[DFT (PBE)] orthorhombic CuInSe2 (Pmn2_1), (010) plane strained biaxially by -2%: lattice constant a = 4.108 Å, lattice constant b = 8.516 Å, lattice constant c = 5.726 Å, density = 5.576 g/cm³, mean distance to the nearest neighbour = 2.469 Å, shortest distance from Se to its first shell of neighbours = 2.399 Å; vs experiment: unstrained CuInSe2 (chalcopyrite, I-42d): density = 5.77 g/cm³
[DFT (r2SCAN)] TiV3O8 (P2/m), +1% biaxial strain in the (001) plane: lattice constant a = 4.606 Å, lattice constant b = 2.897 Å, lattice constant c = 9.033 Å, density = 4.528 g/cm³, mean distance to the nearest neighbour = 1.914 Å, shortest distance from O to its first shell of neighbours = 1.886 Å
[DFT (PBE)] rhombohedral Cs4BaBr6 (R-3c), +2.4% [11-20] uniaxial strain: lattice constant a = 14.29 Å, lattice constant c = 17.67 Å, density = 3.603 g/cm³, mean distance to the nearest neighbour = 3.395 Å, shortest distance from Cs to its first shell of neighbours = 3.639 Å, longest distance from Cs to its first shell of neighbours = 4.163 Å
[DFT (PBE)] trigonal ordered W0.5Mo0.5N (P-3m1), (0001) plane strained biaxially by +1%: lattice constant a = 2.886 Å, lattice constant c = 5.715 Å, density = 12.40 g/cm³, mean distance to the nearest neighbour = 2.191 Å, shortest distance from Mo to its first shell of neighbours = 2.202 Å, longest distance from Mo to its first shell of neighbours = 2.202 Å
[PBE+D3(BJ)] hexagonal ordered In0.5Ga0.5S0.5Se0.5 (P-6m2), -3% [1-100] uniaxial strain: lattice constant a = 3.730 Å, lattice constant c = 16.21 Å, density = 4.930 g/cm³, mean distance to the nearest neighbour = 2.488 Å, shortest distance from In to its first shell of neighbours = 2.602 Å, longest distance from In to its first shell of neighbours = 2.776 Å
[DFT (PBE)] tetragonal Sc4MnSi3 (I4/mcm): lattice constant a = 10.35 Å, lattice constant c = 5.167 Å
[DFT (PBEsol)] monoclinic Li4InVO6 (Cm), (001) plane strained biaxially by -1%: lattice constant a = 5.537 Å, lattice constant b = 9.835 Å, lattice constant c = 5.024 Å, density = 3.514 g/cm³, mean distance to the nearest neighbour = 1.803 Å, shortest distance from O to its first shell of neighbours = 1.695 Å
[DFT (PBEsol)] Fe4Ni (Fmmm), -2% biaxial strain in the (001) plane: lattice constant a = 2.773 Å, lattice constant b = 3.831 Å, lattice constant c = 19.88 Å, density = 8.869 g/cm³, mean distance to the nearest neighbour = 2.365 Å, shortest distance from Fe to its first shell of neighbours = 2.365 Å
[DFT (PBEsol)] FeCoB2 (Pmn21), -1.5% uniaxial strain along [010]: lattice constant a = 3.005 Å, lattice constant b = 5.137 Å, lattice constant c = 3.938 Å, density = 7.452 g/cm³, mean distance to the nearest neighbour = 1.953 Å, shortest distance from Fe to its first shell of neighbours = 2.098 Å
[DFT (r2SCAN)] trigonal In2GaSb3 (P-3m1): lattice constant a = 4.218 Å, lattice constant c = 10.38 Å, density = 6.903 g/cm³, mean distance to the nearest neighbour = 2.956 Å
[DFT (PBEsol)] orthorhombic HfZrNbN3 (Imm2), +2% [100] uniaxial strain: lattice constant a = 3.228 Å, lattice constant b = 4.454 Å, lattice constant c = 9.438 Å, density = 9.902 g/cm³, mean distance to the nearest neighbour = 2.219 Å, shortest distance from Hf to its first shell of neighbours = 2.205 Å
[DFT (r2SCAN)] hexagonal ordered Ge0.75Si0.25 (P-6m2), -1% [0001] uniaxial strain: lattice constant a = 3.955 Å, lattice constant c = 12.91 Å, density = 4.670 g/cm³, mean distance to the nearest neighbour = 2.406 Å, shortest distance from Si to its first shell of neighbours = 2.353 Å, longest distance from Si to its first shell of neighbours = 2.412 Å
[DFT (PBE)] orthorhombic MnCo2Ni (Pmm2): lattice constant a = 2.516 Å, lattice constant b = 3.501 Å, lattice constant c = 5.032 Å, density = 8.671 g/cm³, mean distance to the nearest neighbour = 2.463 Å
[rev-vdW-DF2] trigonal Pt3SeS5 (P3m1), (0001) plane strained biaxially by -1.5%: lattice constant a = 3.562 Å, lattice constant c = 15.26 Å, density = 8.169 g/cm³, mean distance to the nearest neighbour = 2.411 Å, shortest distance from Pt to its first shell of neighbours = 2.398 Å, longest distance from Pt to its first shell of neighbours = 2.490 Å
[DFT (PBE)] hexagonal CaCdIn10 (P6/mmm): lattice constant a = 6.116 Å, lattice constant c = 11.13 Å, density = 5.990 g/cm³, mean distance to the nearest neighbour = 3.216 Å
[DFT (PBE)] orthorhombic CsPbSnI5 (Fmmm), -0.5% [010] uniaxial strain: lattice constant a = 12.94 Å, lattice constant b = 12.89 Å, lattice constant c = 17.05 Å, density = 5.109 g/cm³, mean distance to the nearest neighbour = 3.225 Å, shortest distance from Cs to its first shell of neighbours = 4.045 Å
[DFT (r2SCAN)] δ′-NbN (P6_3/mmc), +1.6% [1-100] uniaxial strain: lattice constant a = 2.956 Å, lattice constant c = 5.835 Å, density = 8.142 g/cm³, mean distance to the nearest neighbour = 2.235 Å, shortest distance from Nb to its first shell of neighbours = 2.235 Å, longest distance from Nb to its first shell of neighbours = 2.243 Å; vs experiment: unstrained NbN (hexagonal, P63/mmc): a = 2.968, c = 5.548 Å; unstrained NbN (phase not stated): density = 8.4 g/cm³ (298 K)
[DFT (PBEsol)] PtNi3GeSi3 (Pm), at 8 GPa: lattice constant a = 5.200 Å, lattice constant b = 3.397 Å, lattice constant c = 5.631 Å, density = 8.814 g/cm³, mean distance to the nearest neighbour = 2.293 Å, shortest distance from Ni to its first shell of neighbours = 2.266 Å
[rev-vdW-DF2] Sn5Ge3O8 (Cm), at 1.5 GPa: lattice constant a = 4.861 Å, lattice constant b = 4.604 Å, lattice constant c = 22.86 Å, density = 6.098 g/cm³, mean distance to the nearest neighbour = 2.066 Å, shortest distance from O to its first shell of neighbours = 1.933 Å
[DFT (r2SCAN)] rhombohedral GaBP2 (R3m), (0001) plane strained biaxially by -3%: lattice constant a = 3.422 Å, lattice constant c = 17.79 Å, density = 3.936 g/cm³, mean distance to the nearest neighbour = 2.053 Å, shortest distance from Ga to its first shell of neighbours = 2.223 Å, longest distance from Ga to its first shell of neighbours = 2.332 Å
[DFT (LDA)] tetragonal ReMoO6 (P4/mmm), (001) plane strained biaxially by -2%: lattice constant a = 5.187 Å, lattice constant c = 3.752 Å, density = 6.221 g/cm³, mean distance to the nearest neighbour = 1.835 Å, longest distance from Re to its first shell of neighbours = 1.876 Å, strain normal to the (001) plane = 0.332 %
[DFT (PBE)] rhombohedral Sr2NCl (R-3m), (0001) plane strained biaxially by -3%: lattice constant a = 3.797 Å, lattice constant c = 21.70 Å, density = 4.131 g/cm³, mean distance to the nearest neighbour = 2.725 Å, shortest distance from N to its first shell of neighbours = 2.588 Å, longest distance from N to its first shell of neighbours = 2.588 Å; vs experiment: unstrained Sr2NCl (R-3m): a = 3.889, c = 20.898 Å (powder diffraction)
[DFT (PBEsol)] SnGe (C2/m), +0.75% biaxial strain in the (001) plane: lattice constant a = 6.224 Å, lattice constant b = 5.585 Å, lattice constant c = 5.946 Å, density = 6.975 g/cm³, mean distance to the nearest neighbour = 2.746 Å, shortest distance from Sn to its first shell of neighbours = 2.860 Å
[DFT (r2SCAN)] rhombohedral ordered Ge0.125Si0.875C (R3m), (0001) plane strained biaxially by -0.8%: lattice constant a = 3.072 Å, lattice constant c = 60.91 Å, density = 3.655 g/cm³, mean distance to the nearest neighbour = 1.883 Å, shortest distance from Si to its first shell of neighbours = 1.879 Å, longest distance from Si to its first shell of neighbours = 1.892 Å